Computed values

Formula, Symmetry, System, Functional, Remark, Result, measured
HfGeSe4, I4_1/a, under uniaxial strain of -1.2% in the [100] direction, DFT-HSE06, -, calculated band-gap energy 0.00 eV, -
MnAs2, Pnnm, -, optB86b-vdW, -, electronic DOS in a window of about ±0.2 eV centered on the Fermi energy 0.378 states/eV per atom; degree of spin polarisation around EF -96.06 %; maximum atom-resolved spin moment 1.043 μB, -
YFe2GeSi, I4mm, -, PET-OMat-S (machine-learned potential), without LO-TO splitting, top zone-centre optical mode 414 cm-1, -
Rb2LuGaBr6, R-3, -, DFT-PBEsol, -, E_form -1.68 eV/atom, -
CuAuIn4, P4/mmm, -, DFT-r2SCAN, -, electronic DOS in a window of about ±0.2 eV centered on the Fermi energy 0.321 states/eV per atom; orientationally averaged unscreened plasma frequency 7.448 eV; intraband plasma energy for polarisation parallel to the basal plane 7.492 eV; ωp ∥ c 7.361 eV; ⟨ρλ⟩ (orientational average) 11.18 10⁻¹⁶ Ω m²; in-plane ρλ product 11.13 10⁻¹⁶ Ω m², -
K2LaBiTe4, P2/m, -, DFT-r2SCAN, -, static dielectric constant κ 25.6, -
ZrNb2ReS8, P3m1, (0001)-plane biaxial strain: +0.8%, DFT (LDA), -, electronic DOS in a window of about ±0.4 eV centered on the Fermi energy 0.618 states/eV per atom; maximum atom-resolved spin moment 0.000 μB, -
Ca2AgGa, P4/mmm, -, PET-OMat-S (machine-learned potential), -, volume per atom 25.4 Å³ per atom, -
Ga2Al2AsBi3, P3m1, -, DFT-PBEsol, without LO-TO splitting, top zone-centre optical mode 293 cm-1, -
ScGa2AlN4, Amm2, under uniaxial strain of +0.75% in the [100] direction, DFT-r2SCAN, -, calculated Eg (direct) 3.115 eV, -
TaWNb2C4, P3m1, -, AM05, -, electronic DOS in a window of about ±0.2 eV centered on the Fermi energy 0.660 states/eV per atom, -
HfPbO4, I-4m2, -, DFT-PBEsol, -, E_form -2.16 eV/atom, -
Au7Co, Fm-3m, -, DFT-HSE06, not the ground state, calculated band-gap energy 0.00 eV, -
KAsS2, P-3m1, -, DFT (LDA), -, Debye temperature from elastic wave velocities 356.9 K, -
sulvanite Cu3NbTe4, P-43m, -, DFT-PBEsol, -, volume per atom 25.1 Å³ per atom, -
LuZrN2, R-3m, -, DFT-r2SCAN, -, electronic DOS in a window of about ±0.2 eV centered on the Fermi energy 0.233 states/eV per atom; mean magnitude of the group velocity on the Fermi surface 8.360 10⁵ m/s; orientationally averaged unscreened plasma frequency 6.382 eV; intraband plasma energy for polarisation parallel to the basal plane 6.461 eV; ωp ∥ c 6.220 eV; ⟨ρλ⟩ (orientational average) 11.18 10⁻¹⁶ Ω m², -
ferroelectric LiNbO3, R3c, +1.2% shear strain between [0001] and [1-100], DFT-r2SCAN, -, E_strained − E_unstrained 0.278 meV/atom; σ_shear 0.703 GPa, -
CSe2, Cmce, pressure: 4.5 GPa, r2SCAN+D3(BJ), -, lowest zone-center optical phonon frequency (negative if imaginary) 56.55 cm-1, -
SrSnP2O8, C2/m, -, r2SCAN+D3(BJ)-ATM, -, volume per atom 13.2 Å³ per atom, "SrSnP2O8 (C2/c): volume 13.23 Å³/atom (293 K, diffraction)"
Sc3InN4, Cmmm, (001)-plane biaxial strain: +3%, TASK, -, calculated band-gap energy 1.45 eV, -
Ba3Ga2O6, I4/mmm, -, mBJ, -, calculated Eg (direct) 3.438 eV, -
LiNbIrGa, F-43m, -, HSEsol, -, calculated band-gap energy 1.01 eV, -
RbK2LaCl6, R3, under uniaxial strain of +3% in the [0001] direction, DFT-r2SCAN, -, lowest zone-center optical phonon frequency (negative if imaginary) 51.10 cm-1; average high-frequency dielectric constant 2.305; long-wavelength refractive index n∞ averaged over polarisation directions 1.518; optical anisotropy Δn (ne − no) -0.001, -
Cs4TeSeS4, Cm, -, DFT-PBEsol, -, volume per atom 33.8 Å³ per atom, -
Na2In2SeTe3, C2, -, DFT-PBEsol, -, transverse sound velocity vt of the polycrystalline aggregate 1.116 km/s; Debye temperature from elastic wave velocities 114.2 K, -
In4GaPSb4, R3m, -, DFT-r2SCAN, -, volume per atom 32.0 Å³ per atom, -
BaAgP, I4_1md, -, DFT-HSE06, -, calculated band-gap energy 0.87 eV, -
Ba2Au3Ga, Pmm2, -, DFT-HSE06, -, calculated band-gap energy 0.00 eV, -
Sc3Ni2Zn, P4/mmm, -, DFT-r2SCAN, -, lowest zone-center optical phonon frequency (negative if imaginary) 93.67 cm-1, -
Zr3Pd, Pm-3n, -, DFT (LDA), -, electronic DOS in a window of about ±0.2 eV centered on the Fermi energy 1.265 states/eV per atom, -
Pt2InZn, Pmmm, -, DFT-PBEsol, -, intrinsic resistivity at 300 K 5.9 μΩ·cm, -
Mg2Sc2N2SO, I4/mmm, -, DFT (LDA), -, volume per atom 12.0 Å³ per atom, -